Simulation summary

Formula, Space group, Case, Functional, Remark, Result, observed
BiPu, "Fm3̄m, no. 225", -, HSE06, -, DOS within ~0.4 eV of EF 1.385 states/eV per atom; spin polarization near EF 80.26 %; maximum local spin moment 5.121 μB, ordered moment = 0.5 μB (for Pu)
ordered Hf₀.₂₅Zr₀.₇₅, "Pmm2, no. 25", "neutral Hf-on-Zr antisite defect (site 2 of 3), calculated in a cell of 32 atoms", HSE06, -, DOS within ~0.4 eV of EF 0.678 states/eV per atom, -
RhIr₆Ti, "Fm3̄m, no. 225", "Au substituting for Rh, 1 of 4 replaced", r²SCAN+rVV10, -, DOS within ~0.4 eV of EF 0.814 states/eV per atom, -
BiZnPd₅, "P4/mmm, no. 123", "P substituting for Bi, 1 of 4 replaced", vdW-DF-C09, -, DOS within ~0.4 eV of EF 0.520 states/eV per atom, -
CoMnGe, "P6₃/mmc, no. 194", "Pb substituting for Ge, 1 of 12 replaced", rVV10, -, DOS within ~0.4 eV of EF 0.817 states/eV per atom; spin polarization near EF -12.77 %; cell spin magnetic moment 33.81 μB; maximum local spin moment 2.478 μB, -
Ni₃Hf, "Pmmn, no. 59", -, PBEsol, "doubtful: the average over energy may be far from the value at the Fermi level itself, and can even change the other way", DOS within ~0.4 eV of EF 0.641 states/eV per atom, -
Mg6AgAl, Fmmm, -, PBEsol, -, DOS within ~0.4 eV of EF 0.410 states/eV per atom, -
ZrTiN, Pmmn, "Hf substituting for Zr, 25% Hf", PBEsol, -, DOS within ~0.4 eV of EF 0.681 states/eV per atom, -
Co₅Cr, "P1, no. 1", -, r2SCAN, doubtful, DOS within ~0.4 eV of EF 0.926 states/eV per atom; spin polarization near EF -40.95 %; maximum local spin moment 2.375 μB, -
Ru₄NbY₃, "P4/mmm, no. 123", "neutral Ru-site vacancy (9-fold site), calculated in a cell of 32 atoms", r²SCAN+SOC, -, DOS within ~0.4 eV of EF 0.576 states/eV per atom, -
Ti₅ZrC₆, "C2/m, no. 12", "B substituting for C (site 1 of 2), 1 of 18 replaced", WC, -, DOS within ~0.4 eV of EF 0.183 states/eV per atom, -
ordered CaAs₀.₂₅P₁.₇₅, "Cm, no. 8", -, optB88-vdW, -, DOS within ~0.4 eV of EF 0.193 states/eV per atom, -
BaPtZn, P63/mmc, "neutral Ba vacancy (site 2 of 2), 36-atom cell", HSE06, -, DOS within ~0.4 eV of EF 0.283 states/eV per atom, -
InYGa, P-62m, -, PBEsol, -, DOS within ~0.4 eV of EF 0.559 states/eV per atom, -
SnPd₅, "R32, no. 155", "neutral Sn-site vacancy, calculated in a cell of 24 atoms", r²SCAN+rVV10, -, DOS within ~0.4 eV of EF 1.058 states/eV per atom, -
Ga₂NiZr₆, "P6̄2m, no. 189", "neutral Zr-site vacancy (14-fold site), calculated in a cell of 27 atoms", optB88-vdW, -, DOS within ~0.4 eV of EF 1.123 states/eV per atom, -
Pt₅LuAs, "P4/mmm, no. 123", -, AM05, -, DOS within ~0.4 eV of EF 0.264 states/eV per atom, -
InAg₂Mg₈, "Imm2, no. 44", -, optB86b-vdW, -, DOS within ~0.4 eV of EF 0.344 states/eV per atom, -
NiRu₂W, "P4/mmm, no. 123", "neutral Ni-site vacancy, calculated in a cell of 32 atoms", EV93, -, DOS within ~0.4 eV of EF 0.784 states/eV per atom, -
Zr8NO3, C2/m, -, PBEsol, -, DOS within ~0.4 eV of EF 0.547 states/eV per atom, -
Sn₅Pd, "Fmmm, no. 69", -, LDA (VWN), -, DOS within ~0.4 eV of EF 0.443 states/eV per atom, -
Al₂Ni₃Sr, "P6/mmm, no. 191", "Ge substituting for Al, 1 of 12 replaced", PBEsol, -, DOS within ~0.4 eV of EF 0.465 states/eV per atom, -
MoWTaSe₆, "Cm, no. 8", "neutral Se-site vacancy (site 1 of 6), calculated in a cell of 27 atoms", optPBE-vdW, -, DOS within ~0.4 eV of EF 0.425 states/eV per atom, -
Co₄FeNb, "F4̄3m, no. 216", -, r2SCAN, -, DOS within ~0.4 eV of EF 1.031 states/eV per atom; spin polarization near EF -57.48 %; maximum local spin moment 2.891 μB, -
In₅CaO₈, "F4̄3m, no. 216", "Zn substituting for In (4-fold site), 1 of 20 replaced", LDA, "doubtful: the k-mesh, or the interpolation on it, may be too coarse", DOS within ~0.4 eV of EF 0.082 states/eV per atom, -
WVNb₂C₃, "R3m, no. 160", "neutral W-on-vanadium antisite defect, calculated in a cell of 28 atoms", r²SCAN+SOC, -, DOS within ~0.4 eV of EF 0.374 states/eV per atom, -
Al₃NiY₃Ge₂, "P31m, no. 157", "Ga substituting for Ge, 1 of 6 replaced", PBEsol, -, DOS within ~0.4 eV of EF 0.434 states/eV per atom, -
InGaSb2, C222, "Si substituting for In, 1 in 8", r2SCAN, -, DOS within ~0.4 eV of EF 0.393 states/eV per atom, -
Co₆Fe₅Mn, "C2/m, no. 12", -, PBEsol, -, DOS within ~0.4 eV of EF 0.738 states/eV per atom; spin polarization near EF -46.18 %; maximum local spin moment 2.994 μB, -
Hf2GeSb, R3m, "Ga substituting for Sb, 1 in 13", r2SCAN, -, DOS within ~0.4 eV of EF 0.503 states/eV per atom, -
Al₉CaSr₂, "R3̄m, no. 166", "neutral Al-site vacancy (site 1 of 3), calculated in a cell of 48 atoms", HISS, -, DOS within ~0.4 eV of EF 0.318 states/eV per atom, -
CoIrW₂, "P4/mmm, no. 123", -, optB86b-vdW, -, DOS within ~0.4 eV of EF 0.605 states/eV per atom, -